Task: estimate the r²SCAN result for P substituting for C (site 4 of 4) in Ta4V3C7 (R-3m) (14.3% P).
Answer: density of states within about 0.4 eV of the Fermi level 0.484 states/eV per atom

Task: estimate the HSE06 result for tetragonal VLaO4 (I4_1/amd, #141).
Answer: calculated widest gap near the Fermi level 4.547 eV and calculated gap between filled and empty levels 4.547 eV
In experiments on VLaO4 (monoclinic monazite, P21/c), the band gap is 3.5 eV (powder).

Task: estimate the HSE06 result for Zr3C2 (R-3m).
Answer: density of states within about 0.4 eV of the Fermi level 0.395 states/eV per atom

Task: estimate the rev-vdW-DF2 result for the (110) facet of monoclinic Pt2CoGe4 (C2/m, #12) (t_film = 9.5 Å).
Answer: density of states within about 0.2 eV of the Fermi level 0.426 states/eV per atom

Q: What does vdW-DF3-opt1 give for half-Heusler TiIrAs (F-43m)?
A: The hole mass (harmonic mean over directions) is 0.392 m_e.

Q: What does r²SCAN give for trigonal Au2ScYGe2 (P3m1, #156)?
A: The volume is 20 Å³ per atom.

Q: What does r²SCAN give for P substituting for N in ThCdNAs (R-3m) (1 in 8)?
A: The lattice constant a is 4.251 Å, the lattice constant c is 33.09 Å, the mean distance from the doped site to its 4 nearest neighbours is 2.695 Å and the change in volume per atom is 3.073 %.

Task: estimate the HSE06 result for cubic Pd2Pu (Fd-3m, #227).
Answer: density of states within about 0.4 eV of the Fermi level 0.886 states/eV per atom, spin polarisation near the Fermi level 65.03 % and largest spin moment on one atom 5.400 μB

Task: estimate the r²SCAN result for monoclinic Zn4Ir4YLa3Ca4 (C2, #5).
Answer: mean distance from La to its 7 nearest neighbours 3.093 Å and mean distance from Y to its 7 nearest neighbours 3.039 Å

Task: estimate the MACE-MPA-0 (machine-learned potential) result for trigonal Zn3NiRh2 (P-3m1, #164).
Answer: lowest optical phonon at the zone centre (negative if imaginary) 63.80 cm⁻¹

Task: estimate the r²SCAN result for the (100) facet of orthorhombic Mo5NbTi (Fmm2, #42) (t_film = 7.9 Å).
Answer: density of states within about 0.2 eV of the Fermi level 1.026 states/eV per atom

Q: What does SCAN+rVV10 give for a gallium substitutional on indium in hexagonal In3Hf10Sb3 (P-62m, #189) (sublattice concentration 1/6)?
A: The density of states within about 0.4 eV of the Fermi level is 0.586 states/eV per atom.

Task: estimate the HSE06 result for the (010) facet of orthorhombic SrSiO3 (Pna2_1, #33) (t_film = 16.9 Å).
Answer: calculated smallest direct gap 5.344 eV

Q: What does PBEsol give for a copper substitutional on silicon in tetragonal RhSrGeSi2 (I4mm, #107) (sublattice concentration 1/10)?
A: The density of states within about 0.4 eV of the Fermi level is 0.408 states/eV per atom.

Q: What does PBEsol give for a nitrogen substitutional on carbon (next to 6 Ti) in trigonal TaTi3C2As2 (P3m1, #156) (sublattice concentration 1/8)?
A: The substitution energy is -1.9 eV.

Q: What does HSE06 give for the (11-20) facet of hexagonal ZrSc2O (P6_3/mmc, #194) (t_film = 6.3 Å) (remark: doubtful: it includes the strain energy of another functional's geometry)?
A: The surface energy is 1.4 J/m².

Task: estimate the r²SCAN result for a copper substitutional on iridium in monoclinic Bi2IrSc4 (C2/c, #15) (sublattice concentration 1/4).
Answer: lattice constant a 12.41 Å, lattice constant b 11.13 Å, lattice constant c 5.490 Å, mean distance from the doped site to its 10 nearest neighbours 2.754 Å and change in volume per atom -0.870 %

Task: estimate the PET-MAD-S 1.6 (machine-learned potential) result for YScRhPd (Imm2).
Answer: bulk modulus 103 GPa

Task: estimate the HSE12s result for the (11-20) facet of trigonal KAsSeO6 (P312, #149) (t_film = 4.8 Å).
Answer: ionization energy 8.2 eV

Task: estimate the HSE06 result for monoclinic Zn4Rh2Mg3 (C2/m, #12).
Answer: density of states within about 0.2 eV of the Fermi level 0.273 states/eV per atom

Q: What does LDA give for orthorhombic Ti2CaO4 (Cmcm, #63)?
A: The density of states within about 0.4 eV of the Fermi level is 0.428 states/eV per atom.

Q: What does r²SCAN+rVV10 give for an ultrathin sheet of CrLiBr4?
A: The largest spin moment on one atom is 2.958 μB.

Task: estimate the GAM result for a platinum substitutional on nickel (site 1 of 2) in rhombohedral IrNi2MgO6 (R3, #146) (sublattice concentration 1/8) (remark: doubtful: it includes the strain energy of another functional's geometry).
Answer: substitution energy 0.9 eV

Q: What does MS1 give for a (0001) film of Rh2Pd3 (about 11 Å thick ({111} on the underlying cubic axes), with Cu for the outermost Rh)?
A: The calculated band gap is 0.0 eV.

Q: What does PBEsol give for the (10-11) surface of TaNb6Co6 (R-3m) (8.4 Å film)?
A: The density of states within about 0.2 eV of the Fermi level is 1.340 states/eV per atom.

Task: estimate the PET-OMat-S (machine-learned potential) result for neutral aluminum on the germanium site in tetragonal AlCo6Ge (P4/mmm, #123) (32-atom cell, μ_i = μ_i(pure element)).
Answer: formation energy -0.8 eV

Q: What does PBEsol give for orthorhombic Cu2SiSSe2 (Cmc2_1, #36)?
A: The formation energy is -0.3 eV per atom.

Task: estimate the PBEsol result for neutral phosphorus on the nickel site in tetragonal NiSiP2 (P-4m2, #115) (32-atom cell, μ_i = μ_i(pure element)).
Answer: formation energy 0.9 eV

Q: What does HSE06 give for a neutral carbon vacancy in rhombohedral V3C2 (R-3c, #167) (40-atom cell, V-rich growth conditions) (remark: doubtful: it includes the strain energy of another functional's geometry)?
A: The formation energy is -0.1 eV.

Task: estimate the rMS-RPBEl result for the (10-10) facet of hexagonal IrSc6Sb2 (P-62m, #189) (t_film = 19.8 Å).
Answer: work function 3.0 eV

Task: estimate the HISS result for the (110) surface of V2CrMn (Fm-3m) (4.0 Å film).
Answer: work function 4.5 eV

Task: estimate the HSE06 result for tetragonal PdZr2Sb3 (P-4m2, #115).
Answer: density of states within about 0.4 eV of the Fermi level 0.388 states/eV per atom